{"formula": "monoclinic YTaO4", "sg": "P21", "experimental value": "YTaO4 (phase not stated): optical gap 5.1 eV (absorbance spectrum)", "xc": "HSE06@PBE", "calculated VBM–CBM gap [eV]": 5.03}
{"formula": "Sc4SiGeS2", "sg": "Cmmm", "xc": "OFR2", "DOS within ~0.2 eV of E_F [states/eV per atom]": 0.216}
{"formula": "Ba2YFe3O8", "sg": "P4/mmm", "xc": "vdW-DF-cx", "calculated VBM–CBM gap [eV]": 0.00}
{"formula": "rhombohedral CaCu2Ga", "sg": "R-3m", "xc": "HSE06", "ΔE_f [eV atom⁻¹]": -0.28}
{"formula": "triclinic C50H48N6S2", "sg": "P-1", "xc": "r2SCAN+D3(BJ)", "remark": "doubtful: the cell isn't fully relaxed; without LO-TO splitting", "top zone-centre optical mode [cm-1]": 3258}
{"formula": "orthorhombic LaCe2In2", "sg": "Imm2", "xc": "PBEsol", "DOS within ~0.2 eV of E_F [states/eV per atom]": 2.469, "spin polarisation in the vicinity of the Fermi level [%]": 59.25, "max. atomic spin moment m_s [μB]": 0.638}
{"formula": "Pb3Ag2Zn2P4", "sg": "P-3m1", "xc": "r2SCAN", "mean atomic volume [Å³ per atom]": 21.8}
{"formula": "tetragonal MnFeZrGe2", "sg": "I-4m2", "case": "at 1.5 gigapascals", "xc": "mTASK", "magnetic moment [μB/atom]": 1.13}
{"formula": "Mn2Fe3In3", "sg": "Pmmm", "xc": "MACE-MPA-0 (machine-learned potential)", "bulk modulus B [GPa]": 105}
{"formula": "trigonal CaBAsO5", "sg": "P3121", "xc": "SCAN+rVV10", "calculated lowest direct band-gap energy E_dir [eV]": 3.835}
{"formula": "monoclinic C10H2Cl2O2S2", "sg": "C2/c", "xc": "vdW-DF3-opt2", "electron effective mass m* [m_0]": 3.73}
{"formula": "rhombohedral CaZnAsI", "sg": "R-3m", "case": "under +1.8% shear between [1-100] and [0001]", "xc": "r2SCAN+D4", "calculated lowest direct band-gap energy E_dir [eV]": 1.057}
{"formula": "PuGe2", "sg": "P6/mmm", "xc": "MACE-MPA-0 (machine-learned potential)", "remark": "not the ground state", "lowest q = 0 optical phonon frequency ν_opt (minus sign if imaginary) [cm-1]": -33.10}
{"formula": "rhombohedral Hg5SSeTe3", "sg": "R3m", "case": "-0.8% (0001) biaxial strain", "xc": "SOGGA", "mean atomic volume [Å³ per atom]": 30.9}
{"formula": "hexagonal SrSi4O9", "sg": "P-6c2", "xc": "PBEsol", "mean atomic volume [Å³ per atom]": 12.0}
{"formula": "monoclinic Cu2B2S3Se", "sg": "C2", "case": "ordering with C2 symmetry, 42% of pairs unlike", "xc": "PBEsol", "electron effective mass m* [m_0]": 0.44}
{"formula": "trigonal La2Au6Si", "sg": "P-3m1", "xc": "r2SCAN", "ΔE_f [eV atom⁻¹]": -0.65}
{"formula": "triclinic TiSOCl6", "sg": "P-1", "case": "at 3 gigapascals", "xc": "r2SCAN+D3(BJ)", "mean atomic volume [Å³ per atom]": 21.0}
{"formula": "monoclinic La6SbBi5", "sg": "C2/m", "xc": "MACE-MPA-0 (machine-learned potential)", "remark": "without LO-TO splitting", "top zone-centre optical mode [cm-1]": 131}
{"formula": "monoclinic CuSn2Sb3", "sg": "Cm", "case": "+1% (001) biaxial strain", "xc": "PBEsol", "DOS within ~0.4 eV of E_F [states/eV per atom]": 0.234, "E_strain [meV atom⁻¹]": 1.706, "direction-averaged in-plane stress σ_ip (positive for tension) [GPa]": 0.905}
{"formula": "TiVPtS6", "sg": "Cm", "case": "-2% biaxial strain in the (010) plane", "xc": "BEEF-vdW", "max. atomic spin moment m_s [μB]": 1.030, "E_strain [meV atom⁻¹]": 3.861, "direction-averaged in-plane stress σ_ip (positive for tension) [GPa]": -1.399}
{"formula": "rhombohedral LuZnPO", "sg": "R-3m", "case": "ε_[0001] = -2.4%, uniaxial", "xc": "HSE06", "calculated lowest direct band-gap energy E_dir [eV]": 2.085, "E_strain [meV atom⁻¹]": 5.185, "uniaxial normal stress (compression negative) [GPa]": -4.238}
{"formula": "In7N2P2Sb3", "sg": "R3m", "xc": "PET-OMat-S (machine-learned potential)", "lowest q = 0 optical phonon frequency ν_opt (minus sign if imaginary) [cm-1]": 19.35}
{"formula": "rhombohedral CdHg2ZnTe4", "sg": "R3m", "xc": "HSE06", "remark": "doubtful: it includes the strain energy of another functional's geometry", "ΔE_f [eV atom⁻¹]": -0.17}
{"formula": "WO3", "sg": "R-3c", "experimental value": "WO3 (P21/c): density 7.16 g/cm³", "xc": "r2SCAN", "calculated density [g/cm3]": 7.324, "avg. NN distance r_NN [Å]": 1.906, "lattice parameter a [Å]": 5.254, "average nearest-neighbor distance at the 6-coordinate W site [Å]": 1.906}
{"formula": "gaspéite (NiCO3)", "case": "ε_[1-100] = -1%, uniaxial", "experimental value": "unstrained NiCO3 (R-3c): volume 9.05 Å³/atom (diffraction)", "xc": "r2SCAN", "remark": "not the ground state", "mean atomic volume [Å³ per atom]": 8.9}
{"formula": "Ce2GaAl4Si", "sg": "Amm2", "xc": "PBEsol", "lowest q = 0 optical phonon frequency ν_opt (minus sign if imaginary) [cm-1]": 107.3}
{"formula": "rhombohedral Rh4PdSi2", "sg": "R-3m", "xc": "AM05", "remark": "doubtful: it includes the strain energy of another functional's geometry", "ΔE_f [eV atom⁻¹]": -0.52}
{"formula": "rhombohedral V7Cr6", "sg": "R-3m", "case": "+1.5% (0001) biaxial strain", "xc": "r2SCAN", "mean atomic volume [Å³ per atom]": 12.8}
{"formula": "hexagonal TaGeSe2", "sg": "P63/mmc", "xc": "r2SCAN", "ΔE_f [eV atom⁻¹]": -0.48}
{"formula": "orthorhombic Ta2CoIrGe2", "sg": "Pmc21", "case": "+2.4% equibiaxial strain in (100), other strain components zero", "xc": "r2SCAN", "E_strain [meV atom⁻¹]": 26.71, "direction-averaged in-plane stress σ_ip (positive for tension) [GPa]": 11.66}
{"formula": "brownmillerite Sr2In2O5", "sg": "Ima2", "case": "+1.6% biaxial strain in the (100) plane, other dimensions held", "xc": "PBEsol", "electron effective mass m* [m_0]": 0.28}